Calculated properties

Crystal  Space group  Case  Theory  Mean atomic volume [Å³ per atom]  experimental value
TlO4Cl  #216  (110) in-plane biaxial strain of +1.5%  GGA-PBE  20.0  unstrained TlO4Cl (F-43m): volume 18.36 Å³/atom (diffraction)
hexagonal CdTe  -  at 1.5 GPa  PET-OMat-S+D3(BJ) (machine-learned potential)  33.5  CdTe (F-43m) at ambient pressure: volume 34.01 Å³/atom (diffraction)